First-principles data

r²SCAN gives TaNb2B6 (11-26) (No. 191) a WF of 4.28 eV.
r²SCAN gives NbMn2 Laves phase (10-12) a surface energy σ of 2.47 J/m2.
HSE predicts that orthorhombic BeSiN2 (No. 33) has a ΔH_f of -1.31 eV/atom.
r²SCAN gives LaCo2Ge2 (No. 139) a V/N of 17.4 Å^3/atom.
r²SCAN predicts that antiperovskite Fe3SnC has a magnetization M of 0.00 μ_B/atom.
rev-vdW-DF2 predicts that telluronevskite (Bi3TeSe2) (No. 164) has a V/N of 31.6 Å^3/atom.
r²SCAN gives ZrNbCu (103) (No. 129) a WF of 4.18 eV.
r²SCAN gives CaAs2O6 (No. 162) a V/N of 11.5 Å^3/atom.
PBEsol+DMFT at 600 K with a fixed double counting, paramagnetic gives Zr2Fe3Si (P63/mmc) a DMFT spectral gap in the paramagnetic state of 0.0 eV, a mass renormalisation factor within DMFT of 2.51, a coefficient of the T-linear electronic heat capacity per formula unit in DMFT of 96.2 mJ/(mol K²), a largest DMFT instantaneous on-site magnetic moment (z component) of 2.03 μ_B and a maximum single-axis long-lived local moment of the paramagnetic phase from DMFT of 1.05 μ_B.
r²SCAN predicts that Y3ZnIn2 (11-20) (No. 164) has a WF of 3.67 eV.
HSE predicts that Sr2Pb2CuFeO6 (No. 30) has a ΔH_f of -1.75 eV/atom.
AFQMC on cohesion (with the RPA's size correction) gives wulfenite (PbMoO4) an auxiliary-field QMC cohesive energy E_coh of 5.35 eV/atom and a fraction of the cohesive energy due to electron correlation of 58.2 %.
r²SCAN+rVV10 predicts that NbVF6 (R-3) has a V/N of 13.3 Å^3/atom.
r²SCAN predicts that the (110) surface of Zr3S (P42/n) has a surface energy σ of 1.55 J/m2.
r²SCAN+rVV10 gives monoclinic Cu2SnS3 a ΔH_f of -0.43 eV/atom. Experimentally, it has a formation enthalpy of -264 kJ/mol (from its formation enthalpy from sulphides).
r²SCAN gives W2Mn3Si (21-30) (No. 194) a surface energy σ of 2.64 J/m2.
the study of a magnetic slab (r²SCAN) gives Ruddlesden-Popper Sr3Mo2O7 (No. 139) (face: (0 0 1)) a m_surf − m_bulk for the most magnetic element of 0.00 μ_B.
r²SCAN, Reuss's bound at 300 K gives Fe13Co3 (No. 123) a r2SCAN-calculated K_Reuss at 300 K of 178.5 GPa.
r²SCAN predicts that Er3Co2Ga4 (12-31) (No. 174) has a surface energy σ of 1.47 J/m2.
diffusion Monte Carlo on cohesion (with LDA's fixed nodes, against r²SCAN) predicts that Rb3SbSe3 (No. 198) has a DMC correction to E_coh of 0.09 eV/atom.
r²SCAN gives Bi2FeO6 (C2) a ΔH_f of -1.20 eV/atom.
r²SCAN+U predicts that Ca3Fe3(AsO4)4 (No. 14) has a calculated minimum direct energy gap of 2.45 eV.
r²SCAN+U gives FeScW2O8 (No. 2) a largest atomic magnetic moment of 3.39 μ_B, a saturation magnetic polarisation J_s of 0.00 T and an energy of the lowest non-ferromagnetic order relative to the ferromagnetic state of -10.2 meV per magnetic atom.
G₀W₀@r²SCAN, before the exciton predicts that Zn3BeS4 (No. 160) has a calculated G₀W₀ quasiparticle gap (excitonic effects neglected) of 4.10 eV.